Computed values

titanium diselenide (space group #227), (001) surface plane, 7.5 Å film | HISS | calculated band gap: 0.79 eV [experimental value: bulk TiSe2 (1T, normal state (1x1x1), P-3m1): band gap = 0.07 eV (300 K, earlier equilibrium experiments)]
CsLi$_2$BiBr$_6$ (space group #148) | HISS | calculated band gap: 4.53 eV
PbAl$_2$ZrO$_6$ (space group #164) | HISS+SOC | calculated band gap: 2.35 eV
CsCuS (space group #63), (100) surface plane, 5.3 Å film | r2SCAN | calculated band gap: 1.56 eV